DFT results

V3Ge5As (space group No. 5) by r²SCAN (remark: the magnetic order is undecided) → maximum local magnetic moment 0.74 Bohr magnetons, μ0M 0.17 T, absolute DOS spin polarization at EF 37 %, ferromagnetic stabilization energy relative to the lowest competing magnetic order 0.0 meV per magnetic atom
Rb2WSb6O18(IO3)2 (space group No. 164) by HSE06+D3 → average volume per atom 14.2 A^3/atom
NaPdVO4 (sodium palladium vanadium oxide) (space group No. 91) by r²SCAN → calculated density 4.33 g/cc, energy above the lowest-energy combination of other phases 104 meV atom⁻¹, cohesive energy Ec 4.88 eV/atom
Zn2Mo3O8 (zinc molybdenum oxide) (space group No. 186) by r2SCAN+U → theoretical band gap 2.40 eV [experiment: band gap = 1.75 eV (polar hexagonal A2Mo3O8 (kamiokite type), single crystal, optical transmittance)]
Mo3MnSi8 (molybdenum manganese silicide) (space group No. 12) by r²SCAN → theoretical band gap 0.00 eV
Ba2ZnS3 (barium zinc sulfide) (space group No. 62), copper substitutional on barium (CuBa) by the study of a defect (r2SCAN, against HSE06's band edges, with one trapped carrier's self-interaction removed) → defect formation energy (DFE) with EF at the center of the band gap, under defect-favoring growth conditions 1.35 eV
LiPtTe (space group P-3m1) by r2SCAN+D4 → calculated density 8.85 g/cc, DOS at the Fermi level 0.546 per eV per atom
BaPdS (barium palladium sulfide) (space group No. 139), neutral sulfur vacancy (VS), under sulfur-rich conditions by r²SCAN → E_f 3.80 eV
Ga16V2O29 (gallium vanadium oxide) (space group No. 150) by r2SCAN+rVV10 → formation energy -2.15 eV/atom
Sc3Pt5Bi4 intermetallic (space group No. 215) by r2SCAN+rVV10 → calculated density 12.08 g/cc, energy above the lowest-energy combination of other phases 211 meV atom⁻¹, cohesive energy Ec 5.15 eV/atom, DOS at the Fermi level 0.93 per eV per atom
gallium telluride (space group No. 166) by HSE06 → theoretical direct band gap 1.24 eV [experiment: GaTe (P63/mmc): smallest direct gap = 1.45 eV (film, optical transmission)]
TiTa35InSi17C18 (space group No. 156) by r²SCAN → shear modulus of elasticity 117 GPa, tensile modulus 300 GPa
CaTa2O6 (space group Pmc21) by derived from the study of a defect (r2SCAN, against HSE06's band edges), and from the study of self-trapping (r2SCAN, with the carrier's self-interaction removed) → reaction energy for replacement of a hole by a proton -1.66 eV
Hf7Ge8 (space group P21) by PBEsol → average volume per atom 18.6 A^3/atom
K3BiTe3 (potassium bismuth telluride) (space group No. 198), (301)-oriented surface by r2SCAN+rVV10 (remark: perhaps lowered by a distortion) → surface energy 0.33 J m⁻²
PtTe5 (platinum telluride) (space group No. 164) by r2SCAN+D4 → magnetic moment 0.00 μ_B/atom